[DFT-PBEsol] monoclinic InGa2Al3As6 (space group Pm): crystal density = 4.594 g/cm^3, average nearest-neighbor distance ⟨dNN⟩ = 2.467 angstrom, a = 5.715 angstrom, cell length b = 4.067 angstrom, c-axis lattice parameter = 12.21 angstrom, angle between the a and c axes of the conventional cell = 90.01 degrees
[PBE+D3(BJ)] hexagonal MoVSe4 (space group P-6m2): crystal density = 6.573 g/cm^3, average nearest-neighbor distance ⟨dNN⟩ = 2.504 angstrom, a = 3.285 angstrom, c-axis lattice parameter = 12.51 angstrom, mean Se-site bond distance (CN = 3) = 2.504 angstrom
[DFT-PBEsol] As (space group Pm-3m): crystal density = 6.380 g/cm^3, average nearest-neighbor distance ⟨dNN⟩ = 2.692 angstrom, a = 2.692 angstrom, mean As-site bond distance (CN = 6) = 2.692 angstrom; vs experimental value: As (metallic (trigonal), R-3m): density = 5.75 g/cm³
[DFT-PBE] tetragonal ordered GeS0.5Te0.5 (space group P4/mmm): crystal density = 5.284 g/cm^3, average nearest-neighbor distance ⟨dNN⟩ = 2.882 angstrom, a = 4.076 angstrom, c-axis lattice parameter = 5.767 angstrom, mean Ge-site bond distance (CN = 6) = 2.883 angstrom
[DFT-PBEsol] cubic AlB3As4 (space group P-43m), biaxially strained by -1.5% in the (001) plane: crystal density = 4.790 g/cm^3, average nearest-neighbor distance ⟨dNN⟩ = 2.140 angstrom, smallest first-neighbour distance of aluminum = 2.310 angstrom, largest Al–ligand distance in the first coordination shell = 2.310 angstrom, strain perpendicular to the (001) plane = 1.038 %
[r²SCAN+D3(BJ)] orthorhombic AlB7As8 (space group Fmm2): crystal density = 3.780 g/cm^3, average nearest-neighbor distance ⟨dNN⟩ = 1.975 angstrom, a = 6.914 angstrom, cell length b = 14.90 angstrom, c-axis lattice parameter = 11.98 angstrom, mean distance between the As site and its first-shell neighbors = 1.972 angstrom
[DFT-PBEsol] rhombohedral LaYAl2S6 (space group R32): crystal density = 4.044 g/cm^3, average nearest-neighbor distance ⟨dNN⟩ = 2.449 angstrom, a = 6.674 angstrom, c-axis lattice parameter = 15.14 angstrom, mean S-site bond distance (CN = 2) = 2.382 angstrom
[DFT-PBE] D019 MoIr3: crystal density = 19.06 g/cm^3, average nearest-neighbor distance ⟨dNN⟩ = 2.724 angstrom, a = 5.537 angstrom, c-axis lattice parameter = 4.413 angstrom, mean Ir-site bond distance (CN = 12) = 2.746 angstrom; vs experimental value: a = 5.487, c = 4.385 Å (polycrystal, X-ray powder diffraction)
[DFT-PBEsol] PdNiGe2 (space group Pmn21): crystal density = 8.856 g/cm^3, average nearest-neighbor distance ⟨dNN⟩ = 2.406 angstrom, a = 3.511 angstrom, cell length b = 5.540 angstrom, c-axis lattice parameter = 5.985 angstrom, mean Pd-site bond distance (CN = 10) = 2.649 angstrom
[DFT-PBE] rhombohedral LiBiSe2 (space group R-3m): crystal density = 6.317 g/cm^3, average nearest-neighbor distance ⟨dNN⟩ = 2.880 angstrom, a = 4.140 angstrom, c-axis lattice parameter = 19.86 angstrom, mean Li-site bond distance (CN = 6) = 2.851 angstrom
[DFT-PBE] GeS2 (space group Pa-3): crystal density = 4.106 g/cm^3, average nearest-neighbor distance ⟨dNN⟩ = 2.475 angstrom, a = 6.048 angstrom, mean Ge-site bond distance (CN = 6) = 2.475 angstrom; vs experimental value: GeS2 (phase not stated): density = 2.94 g/cm³ (287 K)
[DFT-PBEsol] Nb2ZrPdSi4 (space group Pm): crystal density = 6.541 g/cm^3, average nearest-neighbor distance ⟨dNN⟩ = 2.487 angstrom, a = 4.973 angstrom, cell length b = 3.678 angstrom, c-axis lattice parameter = 6.885 angstrom, angle between the a and c axes of the conventional cell = 91.88 degrees
[DFT-PBE] orthorhombic FeNi2 (space group Cmmm): crystal density = 8.576 g/cm^3, average nearest-neighbor distance ⟨dNN⟩ = 2.500 angstrom, a = 3.535 angstrom, cell length b = 10.67 angstrom, c-axis lattice parameter = 3.558 angstrom; vs experimental value: FeNi2 (awaruite, Pm-3m): density = 8.1 g/cm³ (natural mineral, specific gravity, minor Co, S and SiO2)
[DFT-r2SCAN] tetragonal Cd2SO (space group P4/mmm): crystal density = 6.702 g/cm^3, average nearest-neighbor distance ⟨dNN⟩ = 2.525 angstrom, a = 3.659 angstrom, c-axis lattice parameter = 5.050 angstrom, mean Cd-site bond distance (CN = 6) = 2.567 angstrom
[DFT-PBE] B2 NiSi (space group Pm-3m): crystal density = 6.289 g/cm^3, average nearest-neighbor distance ⟨dNN⟩ = 2.460 angstrom, a = 2.840 angstrom, mean Si-site bond distance (CN = 8) = 2.460 angstrom; vs experimental value: NiSi (B31 (MnP type), Pnma): density = 5.86 g/cm³
[DFT-PBE] K2PbAs2 (space group Ibam): crystal density = 3.926 g/cm^3, average nearest-neighbor distance ⟨dNN⟩ = 3.011 angstrom, a = 7.478 angstrom, cell length b = 13.54 angstrom, c-axis lattice parameter = 7.271 angstrom, mean Pb-site bond distance (CN = 4) = 2.764 angstrom
[DFT-PBE] cubic MoTe2 (space group Pa-3): crystal density = 7.545 g/cm^3, average nearest-neighbor distance ⟨dNN⟩ = 2.793 angstrom, a = 6.761 angstrom, mean Mo-site bond distance (CN = 6) = 2.793 angstrom; vs experimental value: MoTe2 (hexagonal, P63/mmc): density = 7.7 g/cm³ (298 K)
[DFT-PBE] InGa3AlAs5 (space group Imm2): crystal density = 4.856 g/cm^3, average nearest-neighbor distance ⟨dNN⟩ = 2.510 angstrom, a = 4.120 angstrom, cell length b = 4.123 angstrom, c-axis lattice parameter = 29.21 angstrom, mean As-site bond distance (CN = 4) = 2.527 angstrom
[DFT-PBEsol] Ba2HfO4 (space group I4/mmm) (remark: doubtful): crystal density = 7.441 g/cm^3
[DFT-r2SCAN] In7P5As2 (space group C2), C2 order with 43% unlike pairs: crystal density = 4.964 g/cm^3, average nearest-neighbor distance ⟨dNN⟩ = 2.569 angstrom, a = 13.33 angstrom, cell length b = 5.962 angstrom, c-axis lattice parameter = 9.429 angstrom, angle between the a and c axes of the conventional cell = 98.14 degrees
[DFT-r2SCAN] orthorhombic Mn3C (space group Pnma): crystal density = 8.212 g/cm^3, average nearest-neighbor distance ⟨dNN⟩ = 1.955 angstrom, a = 4.897 angstrom, cell length b = 6.623 angstrom, c-axis lattice parameter = 4.410 angstrom, mean Mn-site bond distance (CN = 2) = 1.971 angstrom; vs experimental value: density = 7.53 g/cm³ (X-ray), a = 5.08, b = 6.772, c = 4.53 Å (experimental cell quoted in Table S5, on the paper's own axes)
[DFT-PBE] ZrSi2N4 (space group I-42d): crystal density = 4.498 g/cm^3, average nearest-neighbor distance ⟨dNN⟩ = 1.803 angstrom, a = 7.153 angstrom, c-axis lattice parameter = 5.870 angstrom, mean Zr-site bond distance (CN = 4) = 2.131 angstrom
[DFT-PBEsol] trigonal ordered CdS0.5Se0.5 (space group P3m1), 12% unlike-species pairs, P3m1 ordering: crystal density = 5.263 g/cm^3, average nearest-neighbor distance ⟨dNN⟩ = 2.569 angstrom, a = 4.217 angstrom, c-axis lattice parameter = 27.52 angstrom
[rev-vdW-DF2] trigonal VNbSe2S2 (space group P3m1): crystal density = 5.225 g/cm^3, average nearest-neighbor distance ⟨dNN⟩ = 2.460 angstrom, a = 3.341 angstrom, c-axis lattice parameter = 12.03 angstrom, mean Nb-site bond distance (CN = 6) = 2.534 angstrom